First-principles data

[DFT-PBEsol] cubic V3Al in No. 223, +1.5% axial strain along [110] at fixed cross-section: magnetic moment per atom = 0.00 Bohr magnetons per atom
[DFT-r2SCAN] monoclinic AgBS2 in No. 12 (remark: without LO-TO splitting): maximum zone-center phonon frequency (no LO-TO splitting) = 926 cm^-1
[PET-OMat-S (machine-learned potential)] tetragonal FePdPt2 in No. 123, +1.5% axial strain along [110] at fixed cross-section (remark: without LO-TO splitting): maximum zone-center phonon frequency (no LO-TO splitting) = 199 cm^-1
[DFT-HSE06] hexagonal Ba2AgCuBi2 in No. 187: bulk modulus B_0 = 38 GPa
[r²SCAN+SOC] MoRu in P-6m2: density of electronic states g(E) within roughly 0.2 eV on either side of the Fermi level = 0.844 states/eV per atom, average electron speed at the Fermi level = 5.238 10⁵ m/s
[DFT-PBEsol] tetragonal SrGe2Bi in No. 123 (remark: doubtful): average electron speed at the Fermi level = 5.540 10⁵ m/s
[PET-OMAD-S (machine-learned potential)] Zr2TaRu6In3 in Cmmm (remark: without LO-TO splitting): maximum zone-center phonon frequency (no LO-TO splitting) = 247 cm^-1
[DFT-HSE06] Heusler TiCu2In in Fm-3m: V/N = 15.1 Å3/atom; vs experiment: volume 15.05 Å³/atom (diffraction)
[r²SCAN+SOC] tetragonal Cu3ZnGa2 in No. 123 (remark: doubtful: it includes the strain energy of another functional's geometry): formation energy = -0.04 eV atom⁻¹
[DFT-r2SCAN] CsBrF2 in R-3m, +0.75% biaxial strain in the (0001) plane: V/N = 23.9 Å3/atom
[RPA@r²SCAN] tetragonal BaCo2C2 in No. 139: formation energy = 0.04 eV atom⁻¹
[BEEF-vdW] tetragonal Cd3Pt4In in No. 139: V/N = 18.1 Å3/atom